DFT results

V3Li (Cmmm, orthorhombic)
functional: DFT-r2SCAN
density: 4.757 g/cm³
mean distance to the nearest neighbour: 2.489 Å
lattice constant a: 3.025 Å
lattice constant b: 3.954 Å
lattice constant c: 9.326 Å
mean distance from the Li site to its 14 nearest neighbours: 2.901 Å

NiAs-type BaO (P63/mmc), +2.4% uniaxial strain along [1-100]
functional: DFT-PBEsol
remark: without LO-TO splitting
highest zone-center phonon frequency: 425 cm-1
measured: unstrained BaO (Fm-3m): highest zone-centre phonon = 146 cm⁻¹ (infrared TO mode)

MgYAu2Cd2 (P-3m1, trigonal), +1% biaxial strain in the (0001) plane
functional: DFT-r2SCAN
remark: without LO-TO splitting
highest zone-center phonon frequency: 232 cm-1

Ag2ScAlO4 (P-3m1, trigonal), 1 + 1 superlattice
functional: PET-OMat-S+D3(BJ) (machine-learned potential)
bulk modulus: 139 GPa

LiZrPdGa (F-43m, cubic)
functional: DFT-PBEsol
remark: without LO-TO splitting
highest zone-center phonon frequency: 397 cm-1

FePd (iron palladium) (I41/amd, tetragonal), +1% biaxial strain in the (001) plane, other dimensions held
functional: LAK
density of states within about 0.2 eV of the Fermi level: 0.865 states/eV per atom
mean Fermi velocity: 3.110 10⁵ m/s
spin polarisation near the Fermi level: -74.10 %
largest spin moment on one atom: 3.313 μB
measured: unstrained FePd (CuAuI type, P4/mmm): ordered moment = 2.85 μB (for Fe)

ordered Rb0.5K1.5O (P-4m2, tetragonal)
functional: DFT-HSE06
calculated smallest direct gap: 3.006 eV

Ca2Sn (dicalcium stannide) (Fm-3m, cubic), on the lattice of Ca2Ge
functional: TASK
calculated band gap: 1.20 eV
measured: unstrained Ca2Sn (PbCl2 type, Pnma): band gap = 0.9 eV

CsK3Au2Sb2 (Pm)
functional: DFT-PBEsol
lowest optical phonon at the zone centre (negative if imaginary): 31.35 cm⁻¹

NbRuNiAl (I-4m2, tetragonal)
functional: r²SCAN-L
formation energy: -0.46 eV/atom

Cs8AsPI2 (C2/m, monoclinic)
functional: PET-OMat-S (machine-learned potential)
shear modulus (Hill average): 2.25 GPa
Young's modulus (Hill average): 6.02 GPa
highest zone-centre vibration of the computed cell: 160.9 cm⁻¹
energy of mixing from Cs4AsI and Cs4PI in the R-3m structure: 0.258 meV/atom
Poisson's ratio (Hill average): 0.335
longitudinal speed of sound in a polycrystal: 1.669 km/s

Ga3In2As4Sb (Cm)
functional: DFT-r2SCAN
lattice constant a: 13.84 Å
lattice constant b: 4.199 Å
lattice constant c: 10.28 Å
density: 5.472 g/cm³
mean distance to the nearest neighbour: 2.511 Å
β of the conventional cell: 119.1 °

Ag4SrPbO4 (C2, monoclinic)
functional: DFT-HSE06
remark: doubtful: it includes the strain energy of another functional's geometry
energy of mixing from Ag2PbO2 and Ag2SrO2 in the C2/c structure: -3.766 meV/atom

MnAu2Ga (Fm-3m, cubic), -1.2% uniaxial strain along [110]
functional: DFT-HSE06
lowest optical phonon at the zone centre (negative if imaginary): 66.67 cm⁻¹

YInGaAlN4 (Pm, monoclinic)
functional: DFT-HSE06
density: 5.500 g/cm³
mean distance to the nearest neighbour: 1.985 Å
lattice constant a: 4.535 Å
lattice constant b: 3.373 Å
lattice constant c: 7.035 Å
β of the conventional cell: 90.09 °

In3BP3As (R3m, rhombohedral)
functional: DFT-PBEsol
formation energy: 0.08 eV/atom